Crystal  Symmetry  experiment  Theory  Remark  Result
tetragonal MgO$_{6}$V$_{2}$  I4$_{1}$22  -  r²SCAN  -  net magnetic moment μ 0.00 μB per atom
trigonal CsF$_{6}$HfLi  P312  -  HSE  -  calculated minimum direct energy gap 9.07 eV; mass per unit volume 4.18 g/cc; E$_{compound}$ − E$_{competing}$ phases 7 meV atom⁻¹
cubic CsI$_{3}$Mn  Pm$\bar{3}$m  -  r²SCAN+rVV10  -  formation enthalpy -1.20 eV/atom
rhombohedral Fe$_{11}$Ni$_{12}$O$_{32}$Ti  R32  -  r²SCAN+U  -  mass per unit volume 5.42 g/cc; E$_{compound}$ − E$_{competing}$ phases 11 meV atom⁻¹
cubic I$_{6}$KTa  F$\bar{4}$3m  -  r²SCAN  -  formation enthalpy -0.80 eV/atom
As4Se2S2  C2/c  -  HSE  -  calculated minimum direct energy gap 2.27 eV
orthorhombic GdIr$_{2}$Si  Cmcm  -  r²SCAN  the magnetic order is undecided  net magnetic moment μ 0.00 μB per atom
orthorhombic MoSe$_{3}$  Amm2  -  r²SCAN+D4  -  net magnetic moment μ 0.00 μB per atom
BiCl3  P21/c  BiCl3 (phase not stated): formation enthalpy -379 kJ/mol, or -0.982 eV/atom (298 K)  r²SCAN  -  formation enthalpy -1.15 eV/atom
LaTaO4  Cmc21  volume 13.70 Å³/atom (diffraction)  PBEsol, at 300 K with vibrations  -  mean atomic volume at T = 300 K from the PBEsol functional with lattice vibrations 13.58 Å³/atom
trigonal Cl$_{6}$FeZr  P$\bar{3}$1c  -  r²SCAN+U  the magnetic order is undecided  maximum on-site magnetic moment 3.62 μB; saturation magnetization 0.00 T; energy gain of the FM state over the most stable alternative spin configuration 0.0 meV per magnetic atom
U$_{3}$P$_{2}$S  #164  -  r²SCAN  -  volume per atom 22.8 Å³/atom
HfIr2Zn  Fm-3m  -  r²SCAN  -  volume per atom 15.4 Å³/atom
KPt2Bi2  P21/m  -  r²SCAN+rVV10  -  net magnetic moment μ 0.00 μB per atom
tetragonal BeIr$_{2}$SiTh  P4/nmm  -  r²SCAN  -  formation enthalpy -0.95 eV/atom
rhombohedral Be$_{7}$Mn$_{6}$  R$\bar{3}$m  -  r²SCAN  -  net magnetic moment μ 0.00 μB per atom
CaZn2Bi2  P-3m1  -  r²SCAN+rVV10  -  formation enthalpy -0.35 eV/atom
K4PdSn4  C2/c  -  r²SCAN  -  formation enthalpy -0.41 eV/atom
monoclinic I$_{2}$O$_{5}$  C2  I2O5 (P21/c): formation enthalpy -158.1 kJ/mol, or -0.2341 eV/atom (298 K)  r²SCAN+D4  -  formation enthalpy -0.23 eV/atom
tetragonal Ba$_{2}$O$_{6}$TaTl  I4/m  -  r²SCAN  -  formation enthalpy -2.68 eV/atom
trigonal AlO$_{3}$Sb  P$\bar{3}$1c  -  r²SCAN+rVV10  -  mass per unit volume 4.70 g/cc; E$_{compound}$ − E$_{competing}$ phases 1 meV atom⁻¹; cohesive energy per atom 5.43 eV/atom
orthorhombic AgGaS$_{4}$Zn$_{2}$  Pmn2$_{1}$  -  HSEsol  -  formation enthalpy -0.80 eV/atom
orthorhombic I$_{2}$InTl  Amm2  -  r²SCAN+rVV10  -  calculated minimum direct energy gap 1.75 eV
orthorhombic BaSe$_{4}$TeTh$_{2}$  Pmc2$_{1}$  -  r²SCAN+rVV10  the crystal is unstable  decomposition energy for Se(s) loss 1.57 eV per Se atom